{"compound": "Be2HgZnTe4", "space_group": "P3m1", "method": "HSE06 hybrid DFT", "atomic volume [Å^3/atom]": 27.0}
{"compound": "AgPtO₂", "space_group": "P2/m", "method": "r2SCAN meta-GGA", "atomic volume [Å^3/atom]": 13.6}
{"compound": "Mg2Sc2Pd", "space_group": "I4/mmm", "method": "SevenNet-l3i5 (machine-learned potential)", "atomic volume [Å^3/atom]": 21.6}
{"compound": "W₂TaB₆", "space_group": "R3̄m", "method": "r2SCAN meta-GGA", "atomic volume [Å^3/atom]": 8.9}
{"compound": "KTmS2", "space_group": "R-3m", "method": "DFT (PBEsol)", "atomic volume [Å^3/atom]": 24.6, "measured": "volume = 24.92 Å³/atom (293 K, diffraction)"}
{"compound": "CuNiBa₆", "space_group": "P3̄1c", "method": "DFT (PBEsol)", "atomic volume [Å^3/atom]": 45.9}
{"compound": "Pb₂LiCl₅", "space_group": "P1", "method": "MACE-MPA-0 (machine-learned potential)", "remark": "doubtful", "atomic volume [Å^3/atom]": 31.2}
{"compound": "SnAl₂Zn₃Zr₂", "space_group": "F222", "method": "DFT (PBEsol)", "atomic volume [Å^3/atom]": 17.1}
{"compound": "Zn₂BeTe₃", "space_group": "P3m1", "method": "PBE0+SOC", "atomic volume [Å^3/atom]": 26.7}
{"compound": "Pd₃Mg₂As₂", "space_group": "C2/m", "method": "DFT (PBEsol)", "atomic volume [Å^3/atom]": 16.6}
{"compound": "cobalt(II) pyrophosphate", "space_group": "P2₁/c", "method": "MACE-MPA-0 (machine-learned potential)", "remark": "not the ground state", "atomic volume [Å^3/atom]": 11.2, "measured": "volume = 10.72 Å³/atom (293 K, diffraction)"}
{"compound": "Cd2Zn3Te2Se3", "space_group": "Cm", "method": "r2SCAN meta-GGA", "atomic volume [Å^3/atom]": 27.4}
{"compound": "Al₄NiCu₃Rh₄", "space_group": "Amm2", "method": "DFT (PBEsol)", "atomic volume [Å^3/atom]": 15.3}
{"compound": "Zn₆Mg₂Cs₂As₃P₃", "space_group": "C2", "method": "SevenNet-l3i5 (machine-learned potential)", "atomic volume [Å^3/atom]": 24.1}
{"compound": "NiBaGe", "space_group": "Cmce", "method": "r2SCAN meta-GGA", "atomic volume [Å^3/atom]": 25.2, "measured": "NiBaGe (Pnma): volume = 25.03 Å³/atom (293 K, diffraction)"}
{"compound": "Au₄PdSc", "space_group": "C2/m", "method": "r²SCAN+D3(BJ)-ATM", "atomic volume [Å^3/atom]": 17.1}
{"compound": "VHfO₄", "space_group": "I4₁md", "method": "SevenNet-0 (machine-learned potential)", "atomic volume [Å^3/atom]": 11.6}
{"compound": "AlIrLa", "space_group": "P6̄2m", "method": "PET-OMat-S (machine-learned potential)", "atomic volume [Å^3/atom]": 21.1}
{"compound": "InRbTe", "space_group": "P2₁/m", "method": "r2SCAN meta-GGA", "atomic volume [Å^3/atom]": 39.7}
{"compound": "InAlLa₂Se₄", "space_group": "Pm", "method": "DFT (PBEsol)", "atomic volume [Å^3/atom]": 24.8}
{"compound": "Pd2Ge3", "space_group": "Pnma", "method": "PET-OMAD-S (machine-learned potential)", "atomic volume [Å^3/atom]": 16.7}
{"compound": "CdMg₂HgTe₄", "space_group": "Cm", "method": "PET-OMat-S (machine-learned potential)", "atomic volume [Å^3/atom]": 35.5}
{"compound": "PtIrCa₄", "space_group": "C2/c", "method": "r2SCAN meta-GGA", "atomic volume [Å^3/atom]": 26.8}
{"compound": "GaAl₃Ni₃", "space_group": "R3̄m", "method": "MACE-MPA-0 (machine-learned potential)", "atomic volume [Å^3/atom]": 13.5}
{"compound": "RhIrMn₃Se₈", "space_group": "Cm", "method": "HISS", "remark": "not the ground state", "atomic volume [Å^3/atom]": 22.5}
{"compound": "cubic zinc peroxide", "method": "DFT (PBEsol)", "atomic volume [Å^3/atom]": 9.7}
{"compound": "Rh₃WTi₄", "space_group": "P4/mmm", "method": "DFT (PBEsol)", "atomic volume [Å^3/atom]": 14.7}
{"compound": "Pt₃W", "space_group": "Pmmn", "method": "r2SCAN meta-GGA", "atomic volume [Å^3/atom]": 15.2}
{"compound": "Al₆RhIr₅", "space_group": "Cmmm", "method": "SevenNet-0 (machine-learned potential)", "atomic volume [Å^3/atom]": 13.7}
{"compound": "AlRh₂Mg", "space_group": "Fm3̄m", "method": "r2SCAN meta-GGA", "atomic volume [Å^3/atom]": 13.8}
{"compound": "V₃Si₂", "space_group": "P4/mbm", "method": "DFT (PBEsol)", "atomic volume [Å^3/atom]": 12.9}
{"compound": "Ga₂Cr₃Mn", "space_group": "Amm2", "method": "r2SCAN meta-GGA", "atomic volume [Å^3/atom]": 12.0}